Calculations on Zr₂Te (space group Cmcm) (-3% biaxial strain parallel to (010)) with r2SCAN meta-GGA yield a cell parameter a of 3.624 angstrom, a cell parameter along the b axis of 14.96 angstrom, a lattice constant c of 4.780 angstrom, a mass density of 7.947 g/cm³, an average nearest-neighbor distance ⟨dNN⟩ of 3.015 angstrom and a d_min(Zr–first shell) of 3.005 angstrom. When WO3 (P4/nmm) is measured, a = 5.25, c = 3.915 Å (tetragonal, above 700 °C). When WO3 (P21/c) is measured, the density is 7.16 g/cm³. Calculations on WO₃ (space group P4/nmm) with HSE06 hybrid DFT yield a cell parameter a of 5.299 angstrom, a lattice constant c of 3.957 angstrom, a mass density of 6.929 g/cm³, an average nearest-neighbor distance ⟨dNN⟩ of 1.816 angstrom, a d_min(W–first shell) of 1.739 angstrom and a longest W–neighbour distance in the first coordination sphere of 1.893 angstrom. With r2SCAN meta-GGA, we obtain for SrCaIrAuIn₄ (space group P1) (+2% biaxial strain parallel to (001)) a cell parameter a of 5.982 angstrom, a cell parameter along the b axis of 8.804 angstrom, a lattice constant c of 8.973 angstrom, a mass density of 8.300 g/cm³, an average nearest-neighbor distance ⟨dNN⟩ of 2.854 angstrom and a d_min(Sr–first shell) of 3.100 angstrom. With r2SCAN meta-GGA, we obtain for Li8SnGeO8 (space group Amm2) a cell parameter a of 6.194 angstrom, a cell parameter along the b axis of 7.944 angstrom, a lattice constant c of 7.289 angstrom, a mass density of 3.471 g/cm³, an average nearest-neighbor distance ⟨dNN⟩ of 1.881 angstrom and a d_min(Ge–first shell) of 1.772 angstrom. Calculations on C₁₀H₇Sb₃ (space group P1̄) with HSE06+D3 yield a cell parameter a of 7.838 angstrom, a cell parameter along the b axis of 8.333 angstrom, a lattice constant c of 10.89 angstrom, a mass density of 2.534 g/cm³ and an average nearest-neighbor distance ⟨dNN⟩ of 1.348 angstrom. In the lab, TiCr2AlC2 (P63/mmc) shows a = 2.926, c = 17.867 Å (295 K, powder X-ray diffraction) and a density of 5.04 g/cm³ (ceramic). With DFT (PBEsol), we obtain for TiCr₂AlC₂ (space group P6₃/mmc) a cell parameter a of 2.882 angstrom, a lattice constant c of 17.68 angstrom, a mass density of 5.300 g/cm³, an average nearest-neighbor distance ⟨dNN⟩ of 2.096 angstrom, a d_min(Ti–first shell) of 2.126 angstrom and a longest Ti–neighbour distance in the first coordination sphere of 2.126 angstrom. Calculations on Ti₂CuAl₂ (space group R3m) (uniaxial strain ε = -1% along [0001]) with r2SCAN meta-GGA yield a cell parameter a of 2.882 angstrom, a lattice constant c of 32.62 angstrom, a mass density of 4.527 g/cm³, an average nearest-neighbor distance ⟨dNN⟩ of 2.684 angstrom, a d_min(Al–first shell) of 2.559 angstrom and a longest Al–neighbour distance in the first coordination sphere of 2.882 angstrom. Calculations on In2TeS4 (space group C2/m) with r2SCAN+D3(BJ) yield a cell parameter a of 12.16 angstrom, a cell parameter along the b axis of 3.900 angstrom, a lattice constant c of 9.194 angstrom, a mass density of 4.442 g/cm³, an average nearest-neighbor distance ⟨dNN⟩ of 2.481 angstrom and a β angle of the conventional unit cell of 123.7 degrees. With r2SCAN meta-GGA, we obtain for ScVIr₆ (space group P4/mmm) a cell parameter a of 5.494 angstrom, a lattice constant c of 3.846 angstrom, a mass density of 17.87 g/cm³, an average nearest-neighbor distance ⟨dNN⟩ of 2.679 angstrom, a d_min(Sc–first shell) of 2.747 angstrom and a longest Sc–neighbour distance in the first coordination sphere of 2.790 angstrom. Calculations on SrLaCu2Ge12 (space group I4/mmm) with r2SCAN meta-GGA yield a cell parameter a of 7.029 angstrom, a lattice constant c of 13.31 angstrom, a mass density of 6.185 g/cm³, an average nearest-neighbor distance ⟨dNN⟩ of 2.596 angstrom, a d_min(Cu–first shell) of 2.622 angstrom and a longest Cu–neighbour distance in the first coordination sphere of 2.910 angstrom. As measured, Mg2WO5 (monoclinic) has a density of 5.6 g/cm³. Calculations on Mg₂WO₅ (space group Cmcm) with r2SCAN meta-GGA yield a cell parameter a of 3.813 angstrom, a cell parameter along the b axis of 10.04 angstrom, a lattice constant c of 10.00 angstrom, a mass density of 5.420 g/cm³ and an average nearest-neighbor distance ⟨dNN⟩ of 1.929 angstrom. Calculations on CaMgSi₂P₄ (space group I4̄) with HSE06 hybrid DFT yield a cell parameter a of 6.240 angstrom, a lattice constant c of 8.691 angstrom, a mass density of 2.399 g/cm³ and an average nearest-neighbor distance ⟨dNN⟩ of 2.349 angstrom. Calculations on GeSi7C2 (space group Imm2) with DFT (PBEsol) yield a cell parameter a of 3.447 angstrom, a cell parameter along the b axis of 18.42 angstrom, a lattice constant c of 4.908 angstrom, a mass density of 3.125 g/cm³, an average nearest-neighbor distance ⟨dNN⟩ of 2.087 angstrom and a d_min(C–first shell) of 1.936 angstrom. In experiments on NaBa2O6I (Fm-3m), a = 8.338 Å (293 K, powder X-ray diffraction). With DFT (PBEsol), we obtain for double perovskite NaBa₂O₆I a cell parameter a of 8.306 angstrom, a mass density of 6.033 g/cm³ and an average nearest-neighbor distance ⟨dNN⟩ of 2.137 angstrom. With r2SCAN meta-GGA, we obtain for MgPt4PdSb (space group P4/mmm) (-1.5% biaxial strain in the (001) plane) a cell parameter a of 3.903 angstrom, a lattice constant c of 7.681 angstrom, a mass density of 14.65 g/cm³, an average nearest-neighbor distance ⟨dNN⟩ of 2.704 angstrom, a d_min(Sb–first shell) of 2.682 angstrom and a longest Sb–neighbour distance in the first coordination sphere of 2.682 angstrom. Calculations on RbCdInI₄Br₂ (space group C2) (-1.5% biaxial strain parallel to (001)) with HSE06 hybrid DFT yield a cell parameter a of 7.213 angstrom, a cell parameter along the b axis of 12.98 angstrom, a lattice constant c of 8.254 angstrom, a mass density of 4.225 g/cm³, an average nearest-neighbor distance ⟨dNN⟩ of 2.891 angstrom and a d_min(I–first shell) of 2.908 angstrom. Calculations on C12H12S4 (space group P21/c) (at 2 GPa) with r2SCAN+D3(BJ) yield a cell parameter a of 6.038 angstrom, a cell parameter along the b axis of 13.34 angstrom, a lattice constant c of 12.63 angstrom, a mass density of 1.862 g/cm³, an average nearest-neighbor distance ⟨dNN⟩ of 1.237 angstrom and a d_min(H–first shell) of 1.087 angstrom. Calculations on Hf₃TiC₂S₂ (space group P3̄m1) with r2SCAN meta-GGA yield a cell parameter a of 3.336 angstrom, a lattice constant c of 23.62 angstrom, a mass density of 9.793 g/cm³, an average nearest-neighbor distance ⟨dNN⟩ of 2.344 angstrom, a d_min(Ti–first shell) of 2.201 angstrom and a longest Ti–neighbour distance in the first coordination sphere of 2.201 angstrom. Calculations on Sb4SSeTe4 (space group R3m) with r2SCAN+rVV10 yield a cell parameter a of 4.183 angstrom, a lattice constant c of 60.05 angstrom, a mass density of 6.070 g/cm³ and an average nearest-neighbor distance ⟨dNN⟩ of 2.956 angstrom. Calculations on La₂IrO₅ (space group I4/m) (at a pressure of 5 GPa) with r2SCAN meta-GGA yield a cell parameter a of 9.039 angstrom, a lattice constant c of 5.596 angstrom, a mass density of 7.989 g/cm³, an average nearest-neighbor distance ⟨dNN⟩ of 2.088 angstrom, a d_min(Ir–first shell) of 1.923 angstrom and a longest Ir–neighbour distance in the first coordination sphere of 1.923 angstrom. Calculations on Pd₆In₂SnSb (space group P6̄m2) with r2SCAN meta-GGA yield a cell parameter a of 4.428 angstrom, a lattice constant c of 11.12 angstrom, a mass density of 9.746 g/cm³ and an average nearest-neighbor distance ⟨dNN⟩ of 2.677 angstrom. Calculations on GeBi₂Se₄ (space group R3̄m) with DFT (PBEsol) yield a cell parameter a of 3.859 angstrom, a lattice constant c of 40.10 angstrom, a mass density of 7.769 g/cm³, an average nearest-neighbor distance ⟨dNN⟩ of 2.782 angstrom, a d_min(Se–first shell) of 2.674 angstrom and a longest Se–neighbour distance in the first coordination sphere of 3.001 angstrom. Calculations on Sc2TaC2 (space group C2/c) (-3% biaxial strain in the (001) plane) with r2SCAN meta-GGA yield a cell parameter a of 5.418 angstrom, a cell parameter along the b axis of 9.480 angstrom, a lattice constant c of 5.651 angstrom, a mass density of 7.059 g/cm³, an average nearest-neighbor distance ⟨dNN⟩ of 2.159 angstrom and a d_min(C–first shell) of 2.074 angstrom. With HSE06 hybrid DFT, we obtain for ordered Cd₀.₇₅Hg₀.₂₅S (space group Amm2) a cell parameter a of 4.197 angstrom, a cell parameter along the b axis of 10.12 angstrom, a lattice constant c of 10.17 angstrom, a mass density of 5.122 g/cm³, an average nearest-neighbor distance ⟨dNN⟩ of 2.521 angstrom and a d_min(Hg–first shell) of 2.520 angstrom.